Simulation summary

ScInSb2S6 [R3m, no. 160], +3% biaxial strain in (0001), no Poisson relaxation by r²SCAN+rVV10 (remark: without LO-TO splitting) -> highest zone-center phonon frequency 311 cm-1
CdInAsS [R3m, no. 160] by DFT (LDA) (remark: without LO-TO splitting) -> highest zone-center phonon frequency 281 cm-1
SrPtZn2Ga [Imm2, no. 44] by PET-MAD-S 1.6 (machine-learned potential) (remark: without LO-TO splitting) -> highest zone-center phonon frequency 199 cm-1
Ag3SbO4 [P-43n, no. 218], under uniaxial strain of -2% in the [110] direction by PET-OMat-S (machine-learned potential) (remark: without LO-TO splitting) -> highest zone-center phonon frequency 645 cm-1
NbS2F2 [P-1, no. 2], at 4 gigapascals by rVV10 (remark: without LO-TO splitting) -> highest zone-center phonon frequency 564 cm-1
BeHg3S2Se2 [Fmm2], -1% biaxial strain in the (001) plane by DFT-r2SCAN (remark: without LO-TO splitting) -> highest zone-center phonon frequency 519 cm-1
Ge2PtS2Te [P3m1, no. 156] by rev-vdW-DF2 (remark: without LO-TO splitting) -> highest zone-center phonon frequency 216 cm-1
SrCo3Ga2 [P6/mmm], on the lattice of SrIr3Ga2 by DFT-HSE06 (remark: doubtful; without LO-TO splitting) -> highest zone-center phonon frequency 249 cm-1
MgPt6Si [P4/mmm, no. 123] by MACE-MPA-0 (machine-learned potential) (remark: without LO-TO splitting) -> highest zone-center phonon frequency 272 cm-1
SnSb2Te4 [R-3m, no. 166], +2.4% isotropic strain within the (0001) plane by BEEF-vdW (remark: without LO-TO splitting) -> highest zone-center phonon frequency 147 cm-1; vs observed: unstrained SnSb2Te4 (R-3m): highest zone-centre phonon 160.9 cm⁻¹ (Raman scattering)
BaCdO2 [P3121] by BEEF-vdW (remark: without LO-TO splitting) -> highest zone-center phonon frequency 493 cm-1
W2InGaO8 [Imm2], at 1.5 GPa by MACE-MPA-0 (machine-learned potential) (remark: without LO-TO splitting) -> highest zone-center phonon frequency 727 cm-1
Zn2PbO4 [Fd-3m, no. 227] by DFT-HSE06 (remark: without LO-TO splitting) -> highest zone-center phonon frequency 655 cm-1
Hg3SnSeTe3 [P4/mmm] by DFT-r2SCAN (remark: without LO-TO splitting) -> highest zone-center phonon frequency 139 cm-1
TeBr3 [Cm, no. 8] by PET-MAD-S 1.6+D3(BJ) (machine-learned potential) (remark: without LO-TO splitting) -> highest zone-center phonon frequency 234 cm-1
ZrAuCd2 [P4/mmm, no. 123], with the lattice vectors of ZrAuIn2 by DFT-HSE06 (remark: without LO-TO splitting) -> highest zone-center phonon frequency 192 cm-1
inverse perovskite Ti3InN, under uniaxial strain of +3% in the [001] direction by SG4 (remark: without LO-TO splitting) -> highest zone-center phonon frequency 624 cm-1
Na4SiCN4 [C2/m, no. 12] by PET-MAD-S 1.6 (machine-learned potential) (remark: without LO-TO splitting) -> highest zone-center phonon frequency 1974 cm-1
CdMgO2 [P4/mmm] by DFT (LDA) (remark: without LO-TO splitting) -> highest zone-center phonon frequency 505 cm-1
NbRhPb [F-43m] by DFT-PBEsol (remark: without LO-TO splitting) -> highest zone-center phonon frequency 209 cm-1
In3GaP3As [Pm, no. 6], -1.5% isotropic strain within the (001) plane by DFT-PBEsol (remark: without LO-TO splitting) -> highest zone-center phonon frequency 351 cm-1
LiPtGa [P63/mmc, no. 194] by DFT-PBEsol (remark: without LO-TO splitting) -> highest zone-center phonon frequency 456 cm-1
KHfF5 [Immm] by DFT-r2SCAN (remark: without LO-TO splitting) -> highest zone-center phonon frequency 611 cm-1
Nb3W2Mo [P2/m, no. 10] by DFT-PBEsol (remark: without LO-TO splitting) -> highest zone-center phonon frequency 249 cm-1